Calculated properties

With PET-OMat-S (machine-learned potential), we obtain for Rh₆WTa (P4/mmm, No. 123) a cell volume per atom of 14.6 Å³/atom.

With DFT (PBEsol), we obtain for Li2AgIn (F-43m) a cell volume per atom of 17.0 Å³/atom. In the lab, it shows a volume of 17.74 Å³/atom (diffraction).

Calculations on ordered TiSi₀.₇₅Ge₀.₂₅ (P2/m, No. 10) with PET-OMat-S (machine-learned potential) yield a cell volume per atom of 15.1 Å³/atom.

With DFT (LDA), we obtain for RuSi2 (Fm-3m) a cell volume per atom of 14.6 Å³/atom.